First-principles data

- UCoAl₄ (space group P6̄2m, no. 189): GGA-PBEsol a-axis length 9.043 Å, c-axis length 4.060 Å, density 7.016 g/cm³, avg. NN distance rNN 2.532 Å, shortest Co nearest-neighbour distance 2.328 Å, distance from cobalt to the furthest atom in its first coordination sphere 2.737 Å; vs experimental value: a = 9.161, c = 4.114 Å (293 K, diffraction)